First-principles data

Ge4 Si1 Sn1 (No. 8) | HSE06 | calculated minimum vertical band gap: 0.740 eV
Al3 Co1 Hf2 Ni2 Zr1 (No. 38) | PBEsol | calculated band gap E_g: 0.0 eV
intermetallic Mg2MnNi3(10-10) slab (No. 194), 8.4-Å-thick slab | r2SCAN | total magnetic moment per atom: 0.8 μ_B/atom
Cr2Se2ClI (Pmm2), S substituting for I, 1 in 4 | LDA (remark: doubtful: it includes the strain energy of another functional's geometry) | ΔE_sub: 0.6 eV
intermetallic ScZrZn2(110) slab (No. 123), 9.2-Å-thick slab | HSEsol+SOC | density of states within about 0.2 eV of the Fermi energy: 0.561 states/eV per atom
aluminum selenide (Al5Se8), (001) surface slab, approx. thickness 10 Å, S instead of the outermost Se | HSE06 | calculated band gap E_g: 0.0 eV
hafnium nickel arsenide (HfNi2As2) (No. 164) | LDA | density of states within about 0.4 eV of the Fermi energy: 0.620 states/eV per atom
calcium copper antimonide (CaCuSb) (No. 194), (11-20) slab, 4.4-Å-thick slab | HSE06 (remark: doubtful: it includes the strain energy of another functional's geometry) | γ_surf: 0.8 J m⁻²
intermetallic NbWMn4(10-10) slab (No. 164), 8.1-Å-thick slab | PET-OMat-S (machine-learned potential) | γ_surf: 2.9 J m⁻²
titanium hafnium niobium carbide (TiHfNbC3) (No. 107) | r2SCAN | volume: 11 A^3/atom
intermetallic CaAl4 (No. 69) | PBEsol | density of states within about 0.4 eV of the Fermi energy: 0.366 states/eV per atom | G_VRH: 12.56 GPa | E_VRH: 35.18 GPa | Hill-averaged Poisson ratio: 0.401 | longitudinal sound speed in the polycrystalline material: 5.650 km s⁻¹ | transverse elastic wave velocity in the polycrystal: 2.300 km s⁻¹
Ag1 In1 P2 Se6 (No. 163), free-standing 2D crystal, 4 monolayers | HSE06+D3 | calculated minimum vertical band gap: 1.806 eV
intermetallic HfPd9Zn2 (No. 123), Pd-site Au (site 3 of 4), substitution level 1/18 | PBEsol | ΔE_sub: -0.1 eV
Cu1 Ge1 P2, (110) surface slab, approximately 8 Å thick, indexed in the ordered unit cell, with Sb on the outermost P sites | r2SCAN | density of states within about 0.2 eV of the Fermi energy: 0.258 states/eV per atom
lanthanum yttrium copper oxide (La2YCu3O6) (No. 12), (110) slab, 10.8-Å-thick slab | PBEsol | mean NN distance: 1.909 Å | z_max − z_min of the slab's atomic positions: 9.774 Å | shortest interatomic distance: 1.780 Å
Lu2Sn2O7 (Fd-3m), Y substituting for Lu, 1 in 8 | HSE06 (remark: doubtful: it includes the strain energy of another functional's geometry) | ΔE_sub: -0.3 eV
UOS (P4/nmm), (100) surface, 5.6 Å film | r2SCAN (remark: doubtful: the cell isn't fully relaxed) | γ_surf: 1.0 J m⁻²
As1 Mo1 P3 Ta3 (No. 38), Mo-site vanadium, with 16.7% vanadium | HSE06 | density of states within about 0.4 eV of the Fermi energy: 0.260 states/eV per atom
ordered Zr0.75Ti0.25N (No. 139) | r2SCAN+SOC | density of states within about 0.4 eV of the Fermi energy: 0.398 states/eV per atom
strontium tin selenide (SrSn2Se3) (No. 26), (010) slab, 11.0-Å-thick slab | HISS | conduction band minimum below the vacuum level: 3.6 eV
intermetallic Ti4Cu9Ag3 (No. 221) | PBEsol | E_form: 0.0 eV/atom
CsCl-type cesium hydride(110) slab (No. 221), 10.5-Å-thick slab | HSE06 (remark: doubtful: the cell, or its vacuum, may be too small for this result) | calculated band gap E_g: 2.8 eV; vs measured: CsH (Fm-3m): band gap = 4.4 eV (at zero pressure)
magnesium hafnium carbide (MgHf2C) (No. 166), (11-20) slab, 6.5-Å-thick slab | PBEsol | density of states within about 0.2 eV of the Fermi energy: 0.856 states/eV per atom
Br1 Cl1 Th1 (No. 11), free-standing 2D crystal, 1L nanosheet | r2SCAN+D3(BJ) | E_vac − E_F: 4.8 eV
beta-gallium selenide, Ga-site Fe, substitution level 1/16 | HSE06+D3(BJ) (remark: doubtful) | calculated largest E_g near the Fermi energy: 0.634 eV; vs measured: undoped GaSe (P63/mmc): band gap = 2.0 eV
ordered In0.25Ga0.5Al0.25P (No. 25), neutral Al monovacancy, 32-atom simulation cell, with respect to the elemental phases | MACE-MPA-0 (machine-learned potential) | defect formation enthalpy ΔH_f: 3.3 eV
RaAg2SnSe4 (I222), (001) surface, 8.5 Å film | HISS | VBM depth below vacuum: 6.0 eV
ordered NaNbSe1.5S0.5(11-20) slab (No. 156), 7.0-Å-thick slab | HISS (remark: doubtful: it includes the strain energy of another functional's geometry) | γ_surf: 1.1 J m⁻²
mercury zinc sulfide (Hg3Zn4S7) (No. 119), S-site Te (site 2 of 4), substitution level 1/14 | HSE06 (remark: doubtful: it includes the strain energy of another functional's geometry) | ΔE_sub: 0.6 eV
intermetallic ZrIrGa2 (No. 63), neutral Ga-on-Ir antisite, 32-atom simulation cell, with respect to the elemental phases | LDA (remark: doubtful: it includes the strain energy of another functional's geometry) | defect formation enthalpy ΔH_f: 0.7 eV
rutile-type chromium dioxide(100) slab, 11.0-Å-thick slab | r2SCAN | density of states within about 0.2 eV of the Fermi energy: 0.310 states/eV per atom | spin polarisation of the electronic states near the Fermi level: 100 % | maximum site-projected spin moment: 2.358 μ_B
LaY5Sb6 (C2/m), (010) surface, 13.1 Å film | HSE06 | calculated band gap E_g: 0.0 eV